Simulation summary

With GGA-PBE, we obtain for C15 V2Zr in No. 227 a spin moment of vanadium of 0.00 μ_B.
With GGA-PBEsol, we obtain for celestine (SrSO4) in No. 62 a volume of 12.7 Å3/atom. As measured, it has a volume of 12.83 Å³/atom (diffraction).
Calculations on rock-salt KBr in Fm-3m with revPBE+D3 yield a G (polycrystalline average) of 7.73 GPa, a polycrystalline Young's modulus E of 19.7 GPa, a ν_iso of 0.272, a C11 of 37.5 GPa, a C12 of 2.8 GPa and a C13 of 2.8 GPa. As measured, it has a shear modulus of 7.9 GPa (298 K, Hill average of single-crystal elastic constants, ultrasonic), a Young's modulus of 26.9 GPa (cubic, single crystal), a Poisson's ratio of 0.272 (rock salt, 293 K, Hill average of single-crystal constants, resonance), a C11 of 33.57 GPa (fcc, single crystal, 300 K, isothermal, converted from adiabatic, ultrasonic) and a C12 of 5.7 GPa (295 K).
With vdW-DF2, we obtain for wurtzite-stannite CdLi2GeS4 a ΔEf of -0.99 eV atom⁻¹.
With revTPSS, we obtain for alpha-NiS in No. 194 (remark: in its own antiferromagnetic order) a net magnetization of 0.00 μB/atom.
With BEEF-vdW, we obtain for CeN in No. 225 a ΔEf of -1.44 eV atom⁻¹. In the lab, it shows a formation enthalpy of -326.4 kJ/mol (cubic, 298 K).
Calculations on Na2W2O7 in Cmce with HSE yield a calculated smallest valence-to-conduction band separation at the same k-point of 5.55 eV.
Calculations on LaTe3 in Cmcm with B3LYP (remark: it relaxed far from the starting structure) yield an a-axis length of 4.489 angstrom, a b-axis length of 34.611 angstrom and a lattice parameter c of 4.490 angstrom. When it is measured, a = 4.392, b = 26.245, c = 4.417 Å (powder XRD, on the paper's own axes).